Computed values

| formula | space group | theory | computed E_g^dir [eV] | lab value |
|---|---|---|---|---|
| Pb2 S1 Se1 | No. 129 | PBEsol | 0.156 | PbS0.5Se0.5 (alloy, Fm-3m): band gap = 0.33 eV (300 K) |
| InY2AlN4 | P-4m2 | r2SCAN | 1.221 | - |